La2OSe2 (space group Cmc21), (100) surface, 8.3 Å film by HISS+SOC → calculated minimum direct energy gap 2.954 eV
GaInAs2 (space group Pmc21) by GW (G0W0 from r2SCAN) → calculated minimum direct energy gap 0.759 eV [experiment: Ga0.5In0.5As (alloy, F-43m): band gap = 0.75 eV]
GeO2 (space group C2/m), (001) surface, 19.6 Å film by HSE06 hybrid DFT → calculated minimum direct energy gap 4.567 eV [experiment: bulk GeO2 (rutile, P42/mnm): band gap = 4.68 eV (10 K, optical absorption)]
(100)-oriented BiSrLi surface (space group P4/nmm), 12.0 Å thick by HSE06 hybrid DFT → calculated minimum direct energy gap 0.712 eV
LiBa2AlS4 (space group P21/m), (001) surface, 15.6 Å film by DFT (PBEsol) → calculated minimum direct energy gap 2.341 eV
AgSeO3 (space group P-1) by vdW-DF3-opt2 → calculated minimum direct energy gap 0.393 eV
(11$\bar{2}$0)-oriented TlScGeCl$_{6}$ surface (space group P312), 10.0 Å thick by HSEsol → calculated minimum direct energy gap 4.352 eV
Bi$_{2}$O$_{2}$Se (bismuth oxyselenide) (space group C2/c), (001)-oriented surface, 8.6 Å thick by DFT-LDA → calculated minimum direct energy gap 1.822 eV
Sc2BiSbO8 (space group Cmmm), (010) surface, 6.9 Å film by HISS → calculated minimum direct energy gap 3.527 eV
(110)-oriented antifluorite rubidium oxide surface, 19.0 Å thick by r2SCAN meta-GGA → calculated minimum direct energy gap 1.254 eV
K2Li2SnTe4 (space group Fmm2), (110) surface, 13.0 Å film by HSE06 hybrid DFT → calculated minimum direct energy gap 2.033 eV
(100)-oriented ZnCdO$_{2}$ surface (space group Pna2$_{1}$), 11.8 Å thick by HSE06 hybrid DFT → calculated minimum direct energy gap 1.759 eV